Calculated properties

[SevenNet-0 (machine-learned potential)] Ca2InO3F in P4/nmm: volume = 15 Å³ per atom
[r2SCAN] Li3AgTe in P63/m: volume = 23 Å³ per atom
[r2SCAN] CaScPt2 in Amm2: volume = 20 Å³ per atom
[PET-OMat-S (machine-learned potential)] Cu2ZnSnS4 in I-4, -1.2% (001) biaxial strain: volume = 20 Å³ per atom; vs expt.: unstrained Cu2ZnSnS4 (I-4): volume 20.02 Å³/atom (293 K, diffraction)
[HSE06] MgPtAs in F-43m: volume = 18 Å³ per atom
[PBEsol] Sr2CaO3 in P-3m1, +1% (0001) biaxial strain: volume = 16 Å³ per atom
[r2SCAN] Rb2Cu2HfS4 in C222: volume = 24 Å³ per atom
[SOGGA] LaAg4In in Cmmm: volume = 21 Å³ per atom